Calculations on a sheet of orthorhombic GeS (space group Pnma) (3 layers) with DFT-HSE06 yield an electron affinity of 3.24 eV. Measurements on GeS (Pnma) find an electron affinity of 4.11 eV (photoemission ionisation energy minus band gap). Calculations on a 2D sheet of Hf2ZrSe2S4 with HSE06@PBE yield an electron affinity of 4.72 eV.